GGA-PBEsol predicts that AgCu$_4$NiBi$_2$ (Pm) has a calculated band gap of 0.0 eV.
PBEsol+SOC predicts that K$_4$Co$_7$O$_{16}$ (P2$_1$) has a largest spin moment on one atom of 2.454 μB and a largest orbital moment on one atom, in size of 0.145 μB.
GGA-PBEsol gives Lu$_6$Se$_5$ (C2/m) (biaxial ε$_∥$ = -0.8%, (001) plane) a density of states within about 0.4 eV of the Fermi level of 0.515 states/eV per atom, an energy relative to the unstrained cell of 1.041 meV/atom and a mean in-plane stress, positive in tension of -0.821 GPa.
PET-OMat-S (machine-learned potential) predicts that W3Co4Ag (P3m1) has a lowest optical phonon at the zone centre (negative if imaginary) of 21.54 cm⁻¹.
MS-B86bl predicts that Pt5Al (Cmmm) (remark: doubtful: the average over energy may be far from the value at the Fermi level itself, and can even change the other way) has a density of states within about 0.2 eV of the Fermi level of 0.796 states/eV per atom.
GGA-PBEsol predicts that layered LiCrO$_2$ (R$\bar{3}$m) (uniaxial strain ∥ [0001]: +1.6%) (remark: not the ground state; without LO-TO splitting) has a top optical phonon of 561 cm⁻¹. Experiment gives unstrained LiCrO2 (R-3m) a highest zone-centre phonon of 589 cm⁻¹ (powder, Raman scattering at ambient conditions).
LAK gives Ag2GeSTe2 (Cmc21) (+1.6% uniaxial strain along [100]) a calculated band gap of 0.4 eV.
SevenNet-0 (machine-learned potential) gives Tl5CuO2Te (P4/mmm) a volume of 29 Å³ per atom.
HSE predicts that MgZnNa$_4$Si$_2$Se$_8$ (Amm2) has a calculated band gap of 2.2 eV.
r²SCAN predicts that Au$_2$Cu$_2$SnBi (Cmcm) (remark: doubtful) has an energy relative to the I4mm order of 2.274 meV/atom.
HSE gives Ge$_4$SeTe$_3$ (Cm) (biaxial ε$_∥$ = -3.6%, (001) plane) a lattice constant a of 7.324 Å, a lattice constant b of 3.972 Å, a lattice constant c of 14.78 Å, a density of 5.942 g/cm³, a mean distance to the nearest neighbour of 2.720 Å and a shortest distance from Se to its first shell of neighbours of 2.608 Å.
SevenNet-0 (machine-learned potential) gives CdOsBr$_6$ (R$\bar{3}$) a bulk modulus of 15 GPa.
GGA-PBEsol predicts that InNiGaF$_6$ (P312) has a volume of 15 Å³ per atom.
GGA-PBEsol predicts that Mo$_3$Rh$_4$Ni (Cmm2) has a volume of 14 Å³ per atom.
r²SCAN gives LaZnGe (P6$_3$/mmc) an energy of formation of -0.8 eV per atom.
HSEsol gives TiCoPtZn (F$\bar{4}$3m) (keeping the TiCoNiZn lattice) a calculated band gap of 0.0 eV.
BLYP gives InGaZnO4 (R3m) (+3% biaxial strain in the (11-20) plane) a volume of 13 Å³ per atom.
r²SCAN gives GeSnC$_2$ (P3m1) a volume of 15 Å³ per atom.
MACE-MPA-0 (machine-learned potential) gives MnCo$_2$Fe$_8$ (C2/m) (remark: without LO-TO splitting) a top optical phonon of 274 cm⁻¹.
r²SCAN predicts that Li$_2$BaNb$_2$O$_7$ (I4/mmm) has an energy of formation of -3.0 eV per atom.
rev-vdW-DF2 gives SiSeS (P$\bar{4}$m2) an elastic constant C33 of 29.38 GPa, an elastic constant C44 of 12.04 GPa and a Poisson's ratio (Hill average) of 0.275.
MACE-MPA-0 (machine-learned potential) predicts that Zn$_2$LiGaSe$_4$ (Amm2) has a lowest optical phonon at the zone centre (negative if imaginary) of 46.98 cm⁻¹.
PBE0@PBE gives BeO (P42/mnm) (+0.5% biaxial strain in the (001) plane) a calculated band gap of 9.7 eV. Measurements on unstrained BeO (wurtzite, P63mc) find a band gap of 10.6 eV.
optB86b-vdW predicts that ordered Mg$_{0.5}$Cd$_{0.5}$Cl (R-3m) has a volume of 28 Å³ per atom.
DFT-LDA predicts that Ru$_2$NiSn (P4/mmm) (remark: without LO-TO splitting) has a top optical phonon of 280 cm⁻¹.
PET-OMAD-S (machine-learned potential) gives WMoO$_6$ (P3m1) (P3m1 atomic arrangement with 33% mixed pairs) a volume of 14 Å³ per atom.
MACE-MPA-0 (machine-learned potential) gives Y$_5$Ge$_2$O$_{12}$ (C2/m) (-3.6% strain along the [100] axis, no transverse cell relaxation) an energy relative to the unstrained cell of 14.03 meV/atom and a uniaxial stress, positive in tension of -9.662 GPa.
DFT-LDA predicts that CaSn2Te3 (Immm) has a volume of 31 Å³ per atom.
GGA-PBEsol predicts that CdHgTe2 (P4/mmm) has a volume of 27 Å³ per atom.
HSE06+D3 gives C24H20Si (P-421c) (+1% biaxial strain in the (110) plane, other dimensions held) a calculated smallest direct gap of 5.196 eV, an energy relative to the unstrained cell of -0.095 meV/atom and a mean in-plane stress, positive in tension of 0.224 GPa.
GGA-PBEsol gives MgY$_3$Sn$_2$ (P4/mmm) (keeping the MgY$_3$Ga$_2$ lattice) a calculated band gap of 0.0 eV.
HISS gives Ag5Au2 (I4/mmm) (+1% biaxial strain in the (100) plane) (remark: doubtful: the k-mesh, or the interpolation on it, may be too coarse) a density of states within about 0.2 eV of the Fermi level of 0.182 states/eV per atom.